DFT results

MACE-MPA-0 (machine-learned potential) predicts that W5Co3Pt2 [P4/mmm] has a K$_0$ of 312 GPa.
PBE+U gives CoBaPO$_5$ [No. 5] a heat of formation of -2.57 eV/atom.
GGA-PBE gives Zn$_5$CdMg$_2$Se$_8$ [No. 160] a lattice constant a of 4.137 Å, a unit cell dimension c of 81.49 Å, a crystallographic density D$_x$ of 4.619 g/cc, a ⟨d$_{NN}$⟩ of 2.511 Å, a minimum first-shell coordination distance d$_{min}$ of Cd of 2.625 Å and a maximum first-shell Cd–neighbour separation r$_{max}$ of 2.666 Å.
r²SCAN predicts that KTaO3 [Pm-3m] has a theoretical direct gap E$_g$,dir of 3.265 eV. In experiments on KTaO3 (Pm-3m), the smallest direct gap is 4.35 eV (single crystal, spectroscopic ellipsometry).
GGA-PBE gives Ir$_3$WO$_8$ [No. 12] a N(E) within ~0.4 eV of E$_F$ of 0.416 states/eV per atom.
PET-OMat-S (machine-learned potential) gives Zn$_2$CdCuO$_4$ [No. 38] a wavenumber of the lowest-lying optical phonon at the Brillouin zone centre (negative if imaginary) of 34.50 1/cm.
MACE-MPA-0 (machine-learned potential) predicts that Cu$_3$AuOS [No. 160] (cell parameters taken from AgCu$_3$OS) (remark: doubtful: it relaxed to a cell whose proportions differ from the given one's by over 8%) has an elastic tensor component C$_{44}$ of 5.78 GPa, a Poisson's ratio (Hill) of 0.456, a polycrystalline longitudinal elastic wave velocity v$_l$ of 2.779 km s⁻¹, a polycrystalline transverse sound velocity of 0.792 km s⁻¹ and a θ$_D$^el of 103.2 K.
SevenNet-0 (machine-learned potential) predicts that NaInO [No. 123] has a G$_H$ of 25.90 GPa, a Hill-averaged Young's modulus of 64.73 GPa, an elastic tensor component C$_{11}$ of 59.70 GPa, an elastic tensor component C$_{12}$ of 26.88 GPa, an elastic tensor component C$_{13}$ of 16.66 GPa and an elastic tensor component C$_{33}$ of 180.1 GPa.
GGA-PBEsol gives a sheet of WPCl (remark: doubtful) an electron affinity (EA) of 5.55 eV.
r2SCAN+rVV10 gives In$_2$B$_4$Sb$_3$P$_3$ [No. 38] a N(E) within ~0.4 eV of E$_F$ of 0.356 states/eV per atom.
r²SCAN predicts that Al$_3$InAs$_4$ [No. 38] (-1% (010) biaxial strain) has a theoretical bandgap energy of 1.51 eV.
LDA gives fcc Cu a N(E) within ~0.2 eV of E$_F$ of 0.298 states/eV per atom and a Fermi velocity averaged over the Fermi surface of 10.96 10⁵ m/s.
GGA-PBEsol predicts that VO$_2$ [No. 74] (ferromagnetic (001) planes stacked antiferromagnetically) has a maximum atom-resolved spin moment of 0.006 μ_B and an energy relative to the ferromagnetically initialized configuration of 108.1 meV per V atom.
AM05 gives AlScO$_3$ [No. 161] a heat of formation of -3.20 eV/atom.
LDA predicts that InS [No. 140] (uniaxial strain ∥ [110]: -0.75%) has a volume of 23.1 A^3/atom. When unstrained InS (Pnnm) is measured, the volume is 23.29 Å³/atom (diffraction).
LDA predicts that ZnCu$_2$GeTe$_4$ [No. 82] (-1.6% (001) biaxial strain) has a volume of 25.9 A^3/atom.